Calculated properties

formula, symmetry, system, theory, remark, result, measured
Al2GaP3, Imm2, -, PET-OMAD-S (machine-learned potential), -, lattice thermal conductivity (κxx + κyy + κzz)/3 at room temperature 36.48 W/m·K; mean κ_lat of the monoisotopic crystal at room temperature 37.21 W/m·K, -
ZnTiF6, R-3, -, PET-OMat-S (machine-learned potential), -, lattice thermal conductivity (κxx + κyy + κzz)/3 at room temperature 2.122 W/m·K; phonon thermal conductivity perpendicular to the c-axis at room temperature 1.990 W/m·K; c-axis κ_lat at room temperature 2.386 W/m·K; mean κ_lat of the monoisotopic crystal at room temperature 2.126 W/m·K, -
InScN2, Pmmn, uniaxially strained by -1% along [001], PET-OMAD-S (machine-learned potential), -, lattice thermal conductivity (κxx + κyy + κzz)/3 at room temperature 10.87 W/m·K; mean κ_lat of the monoisotopic crystal at room temperature 10.88 W/m·K, -
Zn2MgS3, I-4m2, pressure: 3 GPa, r2SCAN, -, lattice thermal conductivity (κxx + κyy + κzz)/3 at room temperature 17.32 W/m·K; phonon thermal conductivity perpendicular to the c-axis at room temperature 18.80 W/m·K; mean κ_lat of the monoisotopic crystal at room temperature 18.07 W/m·K, -
AlB3N4, P-4m2, pressure: 6 GPa, PET-OMAD-S (machine-learned potential), -, lattice thermal conductivity (κxx + κyy + κzz)/3 at room temperature 208.5 W/m·K; phonon thermal conductivity perpendicular to the c-axis at room temperature 246.4 W/m·K; c-axis κ_lat at room temperature 132.8 W/m·K; mean κ_lat of the monoisotopic crystal at room temperature 230.3 W/m·K, -
K4SSe, P4/mmm, -, PBEsol, doubtful: two programs disagree under PBEsol, lattice thermal conductivity (κxx + κyy + κzz)/3 at room temperature 2.239 W/m·K; phonon thermal conductivity perpendicular to the c-axis at room temperature 2.322 W/m·K, -
rocksalt GaN, Fm-3m, uniaxially strained by +2% along [001], PBEsol, doubtful: two programs disagree under PBEsol, lattice thermal conductivity (κxx + κyy + κzz)/3 at room temperature 7.174 W/m·K; c-axis κ_lat at room temperature 6.946 W/m·K; mean κ_lat of the monoisotopic crystal at room temperature 7.206 W/m·K, "GaN (P63mc): thermal conductivity = 2 W/(cm K) (single crystal, 1e+18 carriers per cm³, along c, 298 K, n-type, laser flash); unstrained GaN (phase not stated): thermal conductivity = 2.1 W/(cm K) (298 K, high-quality single crystal)"
cubic AlAs, -, -, PBEsol, -, lattice thermal conductivity (κxx + κyy + κzz)/3 at room temperature 73.53 W/m·K; mean κ_lat of the monoisotopic crystal at room temperature 73.53 W/m·K, "thermal conductivity = 91 W/(m K) (zincblende, 298 K)"
In8Bi3P5, I-4m2, -, r2SCAN, "doubtful; metallic, and in good metals electrons carry most of the heat; the lattice part leaves out scattering by electrons, so may be too high", lattice thermal conductivity (κxx + κyy + κzz)/3 at room temperature 5.069 W/m·K; mean κ_lat of the monoisotopic crystal at room temperature 5.075 W/m·K, -
Al2AsBi, I-42d, -, PET-OMAD-S (machine-learned potential), -, lattice thermal conductivity (κxx + κyy + κzz)/3 at room temperature 11.47 W/m·K; phonon thermal conductivity perpendicular to the c-axis at room temperature 12.07 W/m·K; c-axis κ_lat at room temperature 10.27 W/m·K; mean κ_lat of the monoisotopic crystal at room temperature 11.47 W/m·K, -
CdMg3O4, Cmmm, pressure: 15 GPa, PET-OMat-S (machine-learned potential), -, lattice thermal conductivity (κxx + κyy + κzz)/3 at room temperature 13.77 W/m·K; mean κ_lat of the monoisotopic crystal at room temperature 14.39 W/m·K, -
Al3InN4, P3m1, pressure: 8 GPa, PET-OMAD-S (machine-learned potential), -, lattice thermal conductivity (κxx + κyy + κzz)/3 at room temperature 92.25 W/m·K; phonon thermal conductivity perpendicular to the c-axis at room temperature 123.5 W/m·K; c-axis κ_lat at room temperature 29.78 W/m·K; mean κ_lat of the monoisotopic crystal at room temperature 92.65 W/m·K, -
ZnMg3O4, Pm-3m, "biaxial ε∥ = +2%, (001) plane", PET-MAD-S 1.6 (machine-learned potential), -, lattice thermal conductivity (κxx + κyy + κzz)/3 at room temperature 13.27 W/m·K; phonon thermal conductivity perpendicular to the c-axis at room temperature 12.29 W/m·K; c-axis κ_lat at room temperature 15.22 W/m·K; mean κ_lat of the monoisotopic crystal at room temperature 13.60 W/m·K, -
Al2GaN3, P3m1, "biaxial ε∥ = -1%, (0001) plane", PET-OMat-S (machine-learned potential), -, lattice thermal conductivity (κxx + κyy + κzz)/3 at room temperature 136.8 W/m·K; phonon thermal conductivity perpendicular to the c-axis at room temperature 161.8 W/m·K; c-axis κ_lat at room temperature 86.65 W/m·K; mean κ_lat of the monoisotopic crystal at room temperature 144.5 W/m·K, -
sphalerite ZnSe, -, -, PBEsol, -, lattice thermal conductivity (κxx + κyy + κzz)/3 at room temperature 19.34 W/m·K; mean κ_lat of the monoisotopic crystal at room temperature 20.35 W/m·K, thermal conductivity = 19 W/(m K) (sphalerite)
Zn5MgS6, P3m1, -, PET-OMat-S (machine-learned potential), -, lattice thermal conductivity (κxx + κyy + κzz)/3 at room temperature 17.43 W/m·K; phonon thermal conductivity perpendicular to the c-axis at room temperature 18.61 W/m·K; c-axis κ_lat at room temperature 15.08 W/m·K; mean κ_lat of the monoisotopic crystal at room temperature 18.18 W/m·K, -
SnTiBa2O6, Fm-3m, pressure: 1.5 GPa, PET-OMat-S (machine-learned potential), -, lattice thermal conductivity (κxx + κyy + κzz)/3 at room temperature 5.961 W/m·K; mean κ_lat of the monoisotopic crystal at room temperature 6.005 W/m·K, -
InN, F-43m, -, PET-MAD-S 1.6 (machine-learned potential), -, lattice thermal conductivity (κxx + κyy + κzz)/3 at room temperature 111.2 W/m·K; mean κ_lat of the monoisotopic crystal at room temperature 112.5 W/m·K, InN (P63mc): thermal conductivity = 1.2 W/(cm K)
Al3GaN4, P-4m2, "biaxial ε∥ = +1%, (100) plane", PET-OMat-S (machine-learned potential), -, lattice thermal conductivity (κxx + κyy + κzz)/3 at room temperature 97.15 W/m·K; phonon thermal conductivity perpendicular to the c-axis at room temperature 117.9 W/m·K; c-axis κ_lat at room temperature 55.75 W/m·K; mean κ_lat of the monoisotopic crystal at room temperature 100.5 W/m·K, -
ZnMg4Te5, I-4m2, -, r2SCAN, -, lattice thermal conductivity (κxx + κyy + κzz)/3 at room temperature 10.14 W/m·K; phonon thermal conductivity perpendicular to the c-axis at room temperature 11.39 W/m·K; mean κ_lat of the monoisotopic crystal at room temperature 10.57 W/m·K, -
Zn2MgSe2Te, Imm2, -, PET-OMat-S (machine-learned potential), -, lattice thermal conductivity (κxx + κyy + κzz)/3 at room temperature 8.203 W/m·K; mean κ_lat of the monoisotopic crystal at room temperature 8.524 W/m·K, -
15R-ZnS, R3m, "biaxial ε∥ = +3%, (0001) plane", PBEsol, doubtful: a label or description may not fit the structure that was computed, lattice thermal conductivity (κxx + κyy + κzz)/3 at room temperature 23.96 W/m·K; phonon thermal conductivity perpendicular to the c-axis at room temperature 24.67 W/m·K; c-axis κ_lat at room temperature 22.53 W/m·K; mean κ_lat of the monoisotopic crystal at room temperature 25.54 W/m·K, "unstrained ZnS (phase not stated): thermal conductivity = 0.26 W/(cm K) (300 K); unstrained ZnS (sphalerite, F-43m): thermal conductivity = 26.6 W/(m K); unstrained ZnS (wurtzite, P63mc): thermal conductivity = 27 W/(m K) (in the basal plane)"
HfGe3O8, P2/m, -, PET-OMat-S (machine-learned potential), -, lattice thermal conductivity (κxx + κyy + κzz)/3 at room temperature 15.06 W/m·K; mean κ_lat of the monoisotopic crystal at room temperature 15.34 W/m·K, -
AgSrP, P6_3/mmc, -, PET-OMAD-S (machine-learned potential), -, lattice thermal conductivity (κxx + κyy + κzz)/3 at room temperature 4.298 W/m·K; phonon thermal conductivity perpendicular to the c-axis at room temperature 4.711 W/m·K; c-axis κ_lat at room temperature 3.471 W/m·K; mean κ_lat of the monoisotopic crystal at room temperature 4.339 W/m·K, -
B2SbAs, P-4m2, -, PET-MAD-S 1.6 (machine-learned potential), -, lattice thermal conductivity (κxx + κyy + κzz)/3 at room temperature 250.7 W/m·K; phonon thermal conductivity perpendicular to the c-axis at room temperature 291.0 W/m·K; c-axis κ_lat at room temperature 170.2 W/m·K; mean κ_lat of the monoisotopic crystal at room temperature 322.3 W/m·K, -
antifluorite Na2Se, Fm-3m, -, PBEsol, -, lattice thermal conductivity (κxx + κyy + κzz)/3 at room temperature 4.556 W/m·K; mean κ_lat of the monoisotopic crystal at room temperature 4.607 W/m·K, -
CaMg3O4, Cmmm, -, r2SCAN, doubtful, lattice thermal conductivity (κxx + κyy + κzz)/3 at room temperature 15.27 W/m·K; mean κ_lat of the monoisotopic crystal at room temperature 15.66 W/m·K, -
CaSrB4C4, I422, -, r2SCAN, -, lattice thermal conductivity (κxx + κyy + κzz)/3 at room temperature 21.45 W/m·K; phonon thermal conductivity perpendicular to the c-axis at room temperature 27.58 W/m·K; mean κ_lat of the monoisotopic crystal at room temperature 23.70 W/m·K, -
AgCuAl2S4, I-42m, -, r2SCAN, doubtful: two programs disagree under PBEsol, lattice thermal conductivity (κxx + κyy + κzz)/3 at room temperature 3.498 W/m·K; phonon thermal conductivity perpendicular to the c-axis at room temperature 4.310 W/m·K; c-axis κ_lat at room temperature 1.872 W/m·K; mean κ_lat of the monoisotopic crystal at room temperature 3.513 W/m·K, -
BC8 Si, -, "biaxial ε∥ = -2%, (001) plane", PET-OMat-S (machine-learned potential), "metallic, and in good metals electrons carry most of the heat; the lattice part leaves out scattering by electrons, so may be too high", lattice thermal conductivity (κxx + κyy + κzz)/3 at room temperature 22.73 W/m·K; mean κ_lat of the monoisotopic crystal at room temperature 23.21 W/m·K, "unstrained Si (Ia-3): thermal conductivity = 20 W/(m K) (polycrystal, 300 K, measured total)"
zincblende GaSb, F-43m, "biaxial ε∥ = +2.4%, (111) plane", PET-OMat-S (machine-learned potential), -, lattice thermal conductivity (κxx + κyy + κzz)/3 at room temperature 18.70 W/m·K; phonon thermal conductivity perpendicular to the c-axis at room temperature 18.29 W/m·K; c-axis κ_lat at room temperature 19.52 W/m·K; mean κ_lat of the monoisotopic crystal at room temperature 19.00 W/m·K, "unstrained GaSb (cubic, F-43m): thermal conductivity = 0.35 W/(cm K), or 35 W/(m K) (298 K); unstrained GaSb (zincblende, F-43m): thermal conductivity = 0.35 W/(cm K) (300 K), thermal conductivity = 0.33 W/(cm K)"
Ag2MgSiSe4, I-4, -, r2SCAN, doubtful: two programs disagree under PBEsol, lattice thermal conductivity (κxx + κyy + κzz)/3 at room temperature 0.569 W/m·K; c-axis κ_lat at room temperature 0.544 W/m·K; mean κ_lat of the monoisotopic crystal at room temperature 0.574 W/m·K, -